DFT results

| crystal | space group | system | functional | remark | result | experimental value |
|---|---|---|---|---|---|---|
| Zn₃MgO₄ | Pmm2 | -0.75% (001) biaxial strain | HSE06@PBE | - | calculated Eg (direct) 2.894 eV | Zn3MgO4 (alloy, P63mc): band gap 3.83 eV (film, optical absorption) |
| PtWO4 | P2/c | - | GGA-PBE | - | mean distance between the platinum site and the 6 closest atoms 2.199 Å | - |
| GeAsSe | - | 2D sheet | HSE06@PBE | - | calculated energy gap 2.55 eV | - |
| InSb₃Se₃Te₃ | Cm | using the BiSb₃Se₃Te₃ cell parameters | PBE+D3(BJ) | - | average nearest-neighbour interatomic distance 2.763 Å; mean distance between the indium site and the 5 closest atoms 2.831 Å | - |
| MoZr₄W₃Si₈ | Pm | - | r²SCAN | - | formation energy -0.42 eV/atom | - |
| SnTiZr₂Te₈ | P2/m | - | r²SCAN | - | DOS near EF (about ±0.4 eV) 0.371 states/eV per atom | - |
| MoCrN₂ | Pmm2 | - | WC | - | DOS near EF (about ±0.2 eV) 0.646 states/eV per atom; ⟨vF⟩ 3.424 10⁵ m/s | - |
| HgCdTe₂ | R3m | +4.5% axial strain in the [0001] direction | PET-OMat-S (machine-learned potential) | - | mean atomic volume 37.5 Å^3/atom | - |
| ZrTiO4 | P-4m2 | at 4 GPa | mBJ | - | calculated Eg (direct) 3.496 eV | ZrTiO4 (alloy, Pbcn) at ambient pressure: band gap 3.65 eV (diffuse reflectance at room temperature) |
| MnFeSe2 | P-4m2 | - | LDA | - | magnetic moment per atom 0.40 μB per atom | - |
| ScPb2NbO6 | Amm2 | +2% biaxial strain in the (001) plane | GGA-PBEsol | - | static dielectric constant ε0 60.8 | - |
| Ni₄SiGe₃ | Pm | +2% (100) biaxial strain | GGA-PBE | - | DOS near EF (about ±0.2 eV) 0.310 states/eV per atom; mean biaxial stress (tension positive) 3.312 GPa | - |
| ZnAgMgSi | F4̄3m | - | GGA-PBE | - | calculated energy gap 0.00 eV | - |
| 2H-WSSe | - | -1% (0001) biaxial strain | PET-OMAD-S+D3(BJ) (machine-learned potential) | - | strain energy Es 3.291 meV atom⁻¹; mean biaxial stress (tension positive) -3.050 GPa | - |
| AlMg₆LiO₈ | P4/mmm | - | mBJ | - | hole eff. mass (directional harmonic avg.) 1.711 m0 | - |
| Hg₅S₄Se | I4̄m2 | - | PBE0 | - | calculated Eg (direct) 0.508 eV | - |
| Al₃PAsSb | Cm | - | GGA-PBE | - | effective mass of electrons 0.33 m0 | - |
| SbNbS₄ | P3m1 | - | GGA-PBEsol | doubtful: it includes the strain energy of another functional's geometry | formation energy -0.54 eV/atom | - |
| Al₃ScN₄ | Pm3̄m | - | PET-OMAD-S (machine-learned potential) | - | vL (polycrystal) 11.14 km/s; transverse wave speed cT in a polycrystalline solid 6.914 km/s; θD from elastic constants 1084 K | - |
| TiMg₄SiO₈ | F4̄3m | - | MACE-MPA-0 (machine-learned potential) | - | incompressibility 161 GPa | - |
| PdPtV₆ | P4/mmm | - | MACE-MPA-0 (machine-learned potential) | - | mean atomic volume 13.8 Å^3/atom | - |
| HfSi₂O₆ | C222 | - | PBE0 | - | calculated energy gap 7.27 eV | - |
| NbNaN₂ | R3̄m | +2% axial strain in the [11̄00] direction | optB88-vdW | - | mean atomic volume 12.3 Å^3/atom | - |
| Al₈Mn₄Er | I4/mmm | - | GGA-PBE | - | mean atomic volume 15.0 Å^3/atom | - |
| Ge5S2Se2Te | R-3m | - | GGA-PBEsol | - | a 3.924 Å; lattice parameter c 47.87 Å; calculated density 5.564 g/cm3; average nearest-neighbour interatomic distance 2.751 Å | - |
| SnSi₅C₄Ge₂ | P3m1 | - | GFN1-xTB (tight binding) | - | mean atomic volume 15.0 Å^3/atom | - |
| LaYAl2O6 | P-3m1 | - | GGA-PBE | - | effective mass of electrons 0.40 m0 | - |
| NbZrSrLiO₆ | F4̄3m | - | SevenNet-l3i5 (machine-learned potential) | without LO-TO splitting | top zone-centre optical mode 875 cm-1 | - |
| Ga3AlN4 | Pm | -1% biaxial strain in the (001) plane | GGA-PBEsol | - | strain energy Es 2.806 meV atom⁻¹; mean biaxial stress (tension positive) -4.023 GPa | - |
| barium metasilicate | Amm2 | -2% (001) biaxial strain | GGA-PBEsol | - | mean atomic volume 12.8 Å^3/atom | - |
| Co₇Pt₂Fe₂Mn | Pmm2 | sheared by +4.5% between the [100] and [010] axes | MACE-MPA-0 (machine-learned potential) | - | strain energy Es 8.734 meV atom⁻¹; shearing stress 5.092 GPa | - |
| SnK₄S₄ | P4̄3m | -0.75% (001) biaxial strain | PBE0@PBE | - | calculated energy gap 3.56 eV | - |